* Ni2GaAs in Pmn21, No. 31, (100) surface, film 6.9 angstroms in thickness: PBE (remark: doubtful: it includes the strain energy of another functional's geometry) surface energy 1.22 J/m²
* FeCoB2 in Pmc21, No. 26, (010) surface, film 7.9 angstroms in thickness: PBE surface energy 2.94 J/m²
* tetragonal tungsten trioxide in P4/ncc, No. 130, (100) surface, film 13.1 angstroms in thickness: r2SCAN mean distance to the nearest neighbour 1.787 Å, distance between the film's outermost nuclei 13.12 Å, shortest distance between two atoms 1.696 Å
* niobium pentoxide in Pmmn, No. 59, (010) surface, film 19.3 angstroms in thickness: PET-MAD-S 1.6 (machine-learned potential) surface energy 0.77 J/m²
* magnesium metasilicate in C2/m, No. 12, (100) surface, film 10.3 angstroms in thickness: rigid-ion Morse (force field) surface energy 1.23 J/m²
* AlB2N3 in Cc, No. 9, (010) surface, film 12.1 angstroms in thickness: r2SCAN surface energy 2.38 J/m²
* α-tin: PBE volume 36.5 Å³ per atom [expt.: volume 34.19 Å³/atom (diffraction)]
* CuH2 in P42/mnm, No. 136, (100) surface, film 12.5 angstroms in thickness: MS2 (remark: doubtful: it includes the strain energy of another functional's geometry) surface energy 0.00 J/m²
* BiPd in P63/mmc, No. 194, (11-20) surface, film 13.0 angstroms in thickness: PBE work function 4.27 eV
* ordered Ga0.5Al0.5N in P3m1, No. 156, neutral gallium vacancy, 36-atom host supercell, chemical potentials taken from the elemental phases: PET-OMat-S (machine-learned potential) formation energy 7.35 eV
* Zr3Ge3N8 in C2: SCAN theoretical widest gap near the Fermi level 2.013 eV, theoretical gap between filled and empty levels 2.013 eV
* B1 lead telluride, (001) surface, film 6.6 angstroms in thickness: HSE06@PBE ionization potential 4.82 eV [expt.: PbTe (Fm-3m): ionisation energy 5 eV (photoemission threshold)]
* orthorhombic magnesium germanium nitride, (100) surface, film 13.8 angstroms in thickness: PBEsol surface energy 1.76 J/m²
* TiMoN2 in P-6m2, No. 187, neutral titanium vacancy, 36-atom host supercell, chemical potentials taken from the elemental phases: r²SCAN+rVV10 (remark: doubtful: it includes the strain energy of another functional's geometry) formation energy 2.84 eV
* Ge4Si3 in R3m, No. 160, neutral germanium vacancy (site 6 of 8), 42-atom supercell, Ge-rich conditions: PBEsol (remark: doubtful) formation energy 2.28 eV
* Cd5HgSe5Te in P3m1, No. 156: PBE theoretical gap between filled and empty levels 0.000 eV
* ordered HfS0.5Se1.5 in P3m1, No. 156, neutral sulfur self-interstitial, -2% biaxial (0001) strain, 24-atom supercell, elemental reference states: vdW-DF-cx (remark: doubtful) formation energy 1.23 eV
* CoCuSi2 in Pmn21, No. 31: PET-OMat-S (machine-learned potential) (remark: doubtful: it relaxed to a cell whose proportions differ from the given one's by over 8%) formation energy -0.19 eV per atom
* ordered Al0.5In0.25Ga0.25P0.75As0.25 in Cm, No. 8, substitutional magnesium impurity at the aluminum site (next to 2 As and 2 P), sublattice concentration 1/12: r²SCAN+D3(BJ)-ATM (remark: doubtful) substitution energy 1.17 eV
* CsICl2 in R-3m, (11-20) surface, 15.0 Å film: HSE06@PBE theoretical band gap 3.20 eV
* Nb5CN4 in I4/m, No. 87, neutral interstitial oxygen atom, 30-atom host supercell, chemical potentials taken from the elemental phases: MACE-MPA-0 (machine-learned potential) formation energy 1.02 eV
* Ag2CuSn in P21/m, No. 11, (010) surface, film 4.6 angstroms in thickness: PBEsol (remark: doubtful) density of states within about 0.2 eV of the Fermi level 0.516 states/eV per atom
* KMnFeAs2 in Cmme, No. 67, (110) surface, film 9.7 angstroms in thickness: PET-OMat-S (machine-learned potential) surface energy 0.81 J/m²
* C49 titanium disilicide in Cmcm, No. 63: rSCAN theoretical band gap 0.00 eV [expt.: band gap 0 eV (C49, metallic, no gap)]